According to BLYP, full-Heusler GaFeCo2 has a local spin moment on Co of 1.22 μ_B and a local spin moment on Fe of 2.77 μ_B.
According to PBE+D3, cobalt antimonate in P42/mnm (remark: D3 may have made this false) has a local spin moment on Co of 2.48 μ_B. In experiments on it, the ordered moment is 3.3 μB (for Co, give or take 0.2, extrapolated to 0 K, by neutron diffraction).
According to r2SCANh, cubic cobalt diselenide has a local spin moment on Co of 1.27 μ_B.
At the r2SCAN+rVV10 level, B20 cobalt monosilicide in P213 shows a local spin moment on Co of 0.00 μ_B.